## cubic LiTaIrGa (space group F4̄3m)
r2SCAN50 results
computed band gap: 3.67 eV

## monoclinic ordered CsSnBr₁.₂₅Cl₁.₇₅ (space group Pm)
r2SCAN+D3(BJ) results
computed band gap: 3.23 eV

## cubic Fr₂NaTlF₆ (space group Fm3̄m)
RS-DDH+SOC results
computed band gap: 7.32 eV

## BaAu2AgZn2 (space group P-3m1)
HSEsol results
computed band gap: 0.00 eV

## orthorhombic ordered CuTi₂Sb₀.₅P₂.₅ (space group Fmm2)
HSE results
computed band gap: 0.00 eV

## LaHgHfBi3 (space group P21/m)
optB86b-vdW results
computed band gap: 0.00 eV

## MgZn2Te3 (space group P31m)
r²SCAN results
computed band gap: 1.83 eV

## TaInS2 (space group P-6m2), -1.2% uniaxial strain along [0001]
HSEsol results
computed band gap: 0.00 eV

## trigonal NaCaLaF₆ (space group P3)
HISS results
computed band gap: 10.77 eV

## trigonal ZnCd₂SSe₂ (space group P3m1)
GGA-PBEsol results
computed band gap: 0.00 eV

## SeO2 (space group Fdd2)
PBEsol+D3(BJ) results
computed band gap: 2.48 eV

## AgAlS2 (space group P3m1)
SOGGA results
computed band gap: 1.75 eV
lab value: AgAlS2 (I-42d): band gap = 3.13 eV (single crystal, room-temperature gap)

## trigonal CaMn₂P₂ (space group P3̄m1), [0001] axis strained uniaxially by -1.5%
r2SCAN+SOC results
computed band gap: 0.00 eV

## monoclinic Pt₂SiGe₂ (space group Cm)
r²SCAN results
computed band gap: 0.00 eV

## orthorhombic LaRhIn₂ (space group Cmcm)
HSE results
computed band gap: 0.00 eV

## monoclinic ordered In₀.₅Ga₀.₂₅Al₀.₂₅P (space group Cm), -3.6% biaxial strain parallel to (100), zero out-of-plane strain
M06 results
computed band gap: 2.46 eV
lab value: unstrained In0.5Ga0.25Al0.25P (alloy, F-43m): band gap = 2.25 eV (disordered alloy, at direct-indirect crossover composition)

## trigonal Ga₃PSb₂ (space group P3m1), at p = 1 GPa
r²SCAN results
computed band gap: 0.00 eV

## cubic ordered Sc₀.₇₅Al₀.₂₅N (space group Pm3̄m), [001] axis strained uniaxially by -1.5%
GGA-PBEsol results
computed band gap: 0.20 eV

## delta-Sb₂Te
r2SCAN+D4 results
computed band gap: 0.00 eV

## rhombohedral CrB₃ (space group R3̄m), with the lattice vectors of ReB₃
LDA results
computed band gap: 0.00 eV

## monoclinic FeRu₂Co₃Ga₆ (space group C2/m)
HSE results
computed band gap: 0.00 eV

## antiperovskite Co₄N, -3% equibiaxial strain in (111)
r²SCAN results
computed band gap: 0.00 eV

## rhombohedral ordered Ga₀.₆Al₀.₄P₀.₈Sb₀.₂ (space group R3m)
r2SCANh results
computed band gap: 0.80 eV

## rhombohedral ordered ScTe₀.₅S₀.₅ (space group R3m), +1% equibiaxial strain in (112̄0)
HSE results
computed band gap: 0.00 eV